[PBE+U] Gd₂Ir₅B₄ [#55]: lattice constant a = 9.230 Å, lattice constant b = 9.810 Å, lattice constant c = 3.279 Å
[DFT-PBEsol] Zr₃CN [#161], +1% equibiaxial strain in (0001): lattice constant a = 5.713 Å, lattice constant c = 15.70 Å, density = 6.730 g/cm³, mean distance to the nearest neighbour = 2.273 Å, shortest distance from Zr to its first shell of neighbours = 2.267 Å, longest distance from Zr to its first shell of neighbours = 2.324 Å
[DFT-PBEsol] perovskite-type RbNbO₃ [#38], -2.4% uniaxial deformation along [001]: lattice constant a = 4.009 Å, lattice constant b = 5.792 Å, lattice constant c = 5.681 Å, density = 5.700 g/cm³, longest distance from O to its first shell of neighbours = 2.012 Å, mean transverse strain = 0.292 %; vs experiment: RbNbO3 (Amm2): a = 3.991, b = 5.822, c = 5.864 Å (300 K, diffraction, on the paper's own axes)
[DFT-PBEsol] Al₆P₅As [#115], at 1 GPa: lattice constant a = 3.879 Å, lattice constant c = 16.44 Å, density = 2.629 g/cm³, mean distance to the nearest neighbour = 2.370 Å, shortest distance from P to its first shell of neighbours = 2.365 Å, longest distance from P to its first shell of neighbours = 2.366 Å
[DFT-PBEsol] K₂SnWO₆ [#123]: lattice constant a = 3.973 Å, lattice constant c = 8.142 Å, density = 6.161 g/cm³, mean distance to the nearest neighbour = 2.110 Å
[rVV10] WZrS₂Te₂ [#187]: lattice constant a = 3.597 Å, lattice constant c = 13.12 Å, density = 6.712 g/cm³, mean distance to the nearest neighbour = 2.691 Å, shortest distance from S to its first shell of neighbours = 2.611 Å, longest distance from S to its first shell of neighbours = 2.611 Å
[DFT-PBEsol] Ni₂GaSb [#31], +1.2% equibiaxial strain in (001): lattice constant a = 3.712 Å, lattice constant b = 5.569 Å, lattice constant c = 5.729 Å, density = 8.661 g/cm³, mean distance to the nearest neighbour = 2.433 Å, shortest distance from Sb to its first shell of neighbours = 2.485 Å
[DFT-PBEsol] eta-AuSn₄ [#68]: lattice constant a = 6.549 Å, lattice constant b = 11.73 Å, lattice constant c = 6.440 Å, density = 9.020 g/cm³, mean distance to the nearest neighbour = 2.855 Å, shortest distance from Sn to its first shell of neighbours = 2.855 Å; vs experiment: a = 6.547, b = 11.757, c = 6.496 Å (X-ray diffraction, on the paper's own axes); AuSn4 (η, PtSn4 type, Aea2): density = 9.2 g/cm³
[DFT-PBEsol] GeSiO4 [Cmmm], -1.5% biaxial strain in the (001) plane: lattice constant a = 5.971 Å, lattice constant b = 6.037 Å, lattice constant c = 2.810 Å, density = 5.399 g/cm³, mean distance to the nearest neighbour = 1.795 Å, shortest distance from Si to its first shell of neighbours = 1.767 Å
[DFT-r2SCAN] CoNiAu₂Sn₄ [#10], +1% equibiaxial strain in (100): lattice constant a = 5.259 Å, lattice constant b = 4.163 Å, lattice constant c = 7.190 Å, density = 10.41 g/cm³, mean distance to the nearest neighbour = 2.624 Å, shortest distance from Au to its first shell of neighbours = 2.629 Å
[PBE+D3(BJ)] BeGeN₂ [#187] (remark: doubtful): lattice constant a = 3.046 Å, mean distance to the nearest neighbour = 1.758 Å
[DFT-PBE] Rb₂AgCrF₆ [#225]: lattice constant a = 8.762 Å, density = 4.391 g/cm³, mean distance to the nearest neighbour = 2.225 Å, shortest distance from F to its first shell of neighbours = 1.942 Å, longest distance from F to its first shell of neighbours = 1.942 Å
[DFT-PBEsol] cuprite Cu₂O, -1.2% equibiaxial strain in (111): lattice constant a = 4.248 Å, density = 6.205 g/cm³, mean distance to the nearest neighbour = 1.840 Å, shortest distance from O to its first shell of neighbours = 1.839 Å, longest distance from O to its first shell of neighbours = 1.841 Å, strain normal to the (111) plane = 2.298 %; vs experiment: unstrained Cu2O (Pn-3m): a = 4.27 Å; unstrained Cu2O (cuprite, Pn-3m): density = 6.1047 g/cm³ (299 K, X-ray density)
[DFT-PBEsol] Sn₃PtS₈ [#166], +0.8% equibiaxial strain in (0001): lattice constant a = 7.365 Å, lattice constant c = 17.48 Å, density = 4.898 g/cm³, mean distance to the nearest neighbour = 2.464 Å, shortest distance from Pt to its first shell of neighbours = 2.383 Å, longest distance from Pt to its first shell of neighbours = 2.383 Å
[DFT-PBE] Sc₂InN₃ [#164], +2.4% equibiaxial strain in (0001): lattice constant a = 3.325 Å, lattice constant c = 7.756 Å, density = 5.519 g/cm³, mean distance to the nearest neighbour = 2.295 Å, shortest distance from N to its first shell of neighbours = 2.276 Å, longest distance from N to its first shell of neighbours = 2.358 Å
[PBE+D3(BJ)] NiNbS₄ [#187], +2.4% equibiaxial strain in (0001): lattice constant a = 3.449 Å, lattice constant c = 10.71 Å, density = 4.210 g/cm³, mean distance to the nearest neighbour = 2.345 Å, shortest distance from Ni to its first shell of neighbours = 2.263 Å, longest distance from Ni to its first shell of neighbours = 2.263 Å
[DFT-PBEsol] CSi₅N₈ [#82], -1% uniaxial deformation along [001]: lattice constant a = 6.390 Å, lattice constant c = 6.102 Å, density = 3.525 g/cm³, mean distance to the nearest neighbour = 1.644 Å, shortest distance from C to its first shell of neighbours = 1.528 Å, longest distance from C to its first shell of neighbours = 1.528 Å
[DFT-r2SCAN] HfWSi₂ [#47], at 3 GPa: lattice constant a = 3.442 Å, lattice constant b = 3.927 Å, lattice constant c = 4.556 Å, density = 11.29 g/cm³, mean distance to the nearest neighbour = 2.611 Å, mean distance from the Hf site to its 12 nearest neighbours = 2.824 Å
[PBE+D3(BJ)] ordered In₀.₇₅Ga₀.₂₅Se₀.₅S₀.₅ [#160], +2% equibiaxial strain in (0001): lattice constant a = 3.959 Å, lattice constant c = 47.84 Å, density = 4.882 g/cm³, mean distance to the nearest neighbour = 2.574 Å, shortest distance from Ga to its first shell of neighbours = 2.464 Å, longest distance from Ga to its first shell of neighbours = 2.631 Å
[DFT-PBE] ordered In₀.₅Ga₀.₅P₀.₆₂₅As₀.₃₇₅ [#8], +0.8% uniaxial deformation along [010]: lattice constant a = 14.26 Å, lattice constant b = 8.278 Å, lattice constant c = 7.126 Å, density = 4.690 g/cm³, mean distance to the nearest neighbour = 2.473 Å, shortest distance from As to its first shell of neighbours = 2.486 Å
[DFT-r2SCAN] ordered In₀.₇₅Ga₀.₂₅P [#160]: lattice constant a = 4.096 Å, lattice constant c = 40.24 Å, density = 4.585 g/cm³, mean distance to the nearest neighbour = 2.479 Å
[DFT-PBEsol] Ca₃WO₆ [#148]: lattice constant a = 9.335 Å, lattice constant c = 10.95 Å, density = 4.824 g/cm³, mean distance to the nearest neighbour = 2.040 Å, shortest distance from O to its first shell of neighbours = 1.932 Å, longest distance from O to its first shell of neighbours = 1.939 Å
[DFT-PBEsol] hexagonal NiTe, -0.5% equibiaxial strain in (0001): lattice constant a = 3.952 Å, lattice constant c = 5.205 Å, density = 8.787 g/cm³, mean distance to the nearest neighbour = 2.615 Å, shortest distance from Te to its first shell of neighbours = 2.627 Å, longest distance from Te to its first shell of neighbours = 2.627 Å; vs experiment: unstrained NiTe (P63/mmc): a = 3.941, c = 5.363 Å (room-temperature powder XRD); unstrained NiTe (imgreite, P63/mmc): density = 8.47 g/cm³ (calculated from X-ray cell)
[DFT-PBE] Ti₃CoPd₂Ge₃ [#38], -1% uniaxial deformation along [001]: lattice constant a = 3.758 Å, lattice constant b = 11.47 Å, lattice constant c = 6.317 Å, density = 7.725 g/cm³, mean distance to the nearest neighbour = 2.491 Å, shortest distance from Ti to its first shell of neighbours = 2.651 Å
[DFT-PBEsol] YAgTe₂ [#113], -2% uniaxial deformation along [110]: lattice constant a = 6.838 Å, lattice constant c = 4.776 Å, density = 6.723 g/cm³, mean distance to the nearest neighbour = 2.875 Å, shortest distance from Y to its first shell of neighbours = 2.936 Å, longest distance from Y to its first shell of neighbours = 3.176 Å; vs experiment: unstrained YAgTe2 (tetragonal, AgGdTe2 type, P-421m): density = 6.45 g/cm³ (X-ray); unstrained YAgTe2 (P-421m): a = 7.126 Å
[DFT-PBEsol] CuAu-I-type GaAs₀.₅Sb₀.₅: lattice constant a = 4.166 Å, lattice constant c = 5.898 Å, density = 5.453 g/cm³, mean distance to the nearest neighbour = 2.524 Å
[DFT-PBEsol] Ag₅AuIn₂ [#21], +0.8% uniaxial deformation along [010]: lattice constant a = 5.793 Å, lattice constant b = 8.441 Å, lattice constant c = 5.811 Å, density = 11.29 g/cm³, mean distance to the nearest neighbour = 2.897 Å, shortest distance from Ag to its first shell of neighbours = 2.896 Å
[DFT-PBEsol] TaNbMo2 [P2/m], +3.6% uniaxial strain along [100]: lattice constant a = 2.902 Å, lattice constant b = 4.407 Å, lattice constant c = 5.239 Å, density = 11.73 g/cm³, mean distance to the nearest neighbour = 2.725 Å, shortest distance from Ta to its first shell of neighbours = 2.729 Å
[DFT-PBEsol] Si2N2O [Cmc21], +2% uniaxial strain along [001]: lattice constant a = 8.905 Å, lattice constant b = 5.512 Å, lattice constant c = 4.965 Å, density = 2.731 g/cm³, mean distance to the nearest neighbour = 1.673 Å, shortest distance from N to its first shell of neighbours = 1.734 Å; vs experiment: Si2N2O (Cmc21): a = 8.871, b = 5.491, c = 4.85 Å (diffraction, on the paper's own axes); unstrained Si2N2O (orthorhombic, Cmc21): density = 2.81 g/cm³ (theoretical (full) density)
[DFT-PBEsol] Hg2SSe [P3m1], +2.4% biaxial strain in the (0001) plane: lattice constant a = 4.356 Å, lattice constant c = 6.814 Å, density = 7.596 g/cm³, mean distance to the nearest neighbour = 2.604 Å, shortest distance from Hg to its first shell of neighbours = 2.574 Å, longest distance from Hg to its first shell of neighbours = 2.687 Å
[DFT-PBEsol] ordered Sr₀.₅Ca₀.₅RuO₃ [#121], at 12 GPa: lattice constant a = 5.311 Å, lattice constant c = 7.745 Å, density = 6.474 g/cm³, mean distance to the nearest neighbour = 2.028 Å, shortest distance from O to its first shell of neighbours = 1.936 Å, longest distance from O to its first shell of neighbours = 1.941 Å
[DFT-PBEsol] ordered Ge₀.₅Sn₀.₅O₂ [#65], -3% uniaxial deformation along [010]: lattice constant a = 6.424 Å, lattice constant b = 6.365 Å, lattice constant c = 3.092 Å, density = 6.706 g/cm³, mean distance to the nearest neighbour = 1.917 Å, shortest distance from Sn to its first shell of neighbours = 2.017 Å